Calculated properties

- lithium gallium oxide (LiGaO2) [Pna2_1]: r²SCAN0 second-order elastic constant C33 169 GPa, second-order elastic constant C44 57.0 GPa, second-order elastic constant C66 57.2 GPa
- GdAl2 [Fd-3m]: r²SCANh second-order elastic constant C33 182 GPa, second-order elastic constant C44 70.1 GPa, second-order elastic constant C66 70.1 GPa [measured: C44 64.61 GPa (4 K, measured elastic constants)]